{"formula": "monoclinic Cs3Rb3H3BrCl2", "sg": "Cm", "xc": "PBEsol", "bulk modulus B [GPa]": 12}
{"formula": "orthorhombic Ga2Se3", "sg": "Imm2", "xc": "PBEsol", "bulk modulus B [GPa]": 33, "expt.": "Ga2Se3 (Cc): bulk modulus 51 GPa (powder, high-pressure X-ray diffraction)"}
{"formula": "tetragonal ordered WGe0.2Si0.8", "sg": "P4/mmm", "xc": "PBEsol", "bulk modulus B [GPa]": 242}
{"formula": "tetragonal YTa2Rh3", "sg": "P4/mmm", "xc": "HSEsol", "bulk modulus B [GPa]": 162}
{"formula": "NbCoCu4", "sg": "F-43m", "xc": "HSE06", "bulk modulus B [GPa]": 179}
{"formula": "cubic Nb6RhAu", "sg": "Pm-3", "xc": "r2SCAN", "bulk modulus B [GPa]": 205}
{"formula": "AgSbSe", "sg": "C2/m", "xc": "PET-OMat-S (machine-learned potential)", "bulk modulus B [GPa]": 29}
{"formula": "orthorhombic Hf2Ti2CN3", "sg": "Pmmm", "xc": "PBEsol", "bulk modulus B [GPa]": 276}
{"formula": "rhombohedral Sr2HgO3", "sg": "R-3m", "xc": "PBEsol", "bulk modulus B [GPa]": 74}
{"formula": "tetragonal Pt", "sg": "I4/mmm", "xc": "PBEsol", "bulk modulus B [GPa]": 282, "expt.": "Pt (Fm-3m): bulk modulus 277 GPa (isothermal)"}
{"formula": "rhombohedral CsK2BiF6", "sg": "R3", "xc": "PBEsol", "bulk modulus B [GPa]": 25}
{"formula": "monoclinic BaCd2C3N6", "sg": "C2/m", "xc": "PBEsol", "bulk modulus B [GPa]": 78}
{"formula": "hexagonal NiVP2", "sg": "P6_3/mmc", "xc": "PBEsol", "bulk modulus B [GPa]": 192}
{"formula": "orthorhombic Sr2AuSi", "sg": "Amm2", "xc": "PBEsol", "bulk modulus B [GPa]": 43}
{"formula": "cubic Sc3AlIr4", "sg": "Im-3m", "xc": "PBEsol", "bulk modulus B [GPa]": 198}
{"formula": "Ag2ZnGeS2Se2", "sg": "Fmm2", "xc": "PBEsol", "bulk modulus B [GPa]": 64}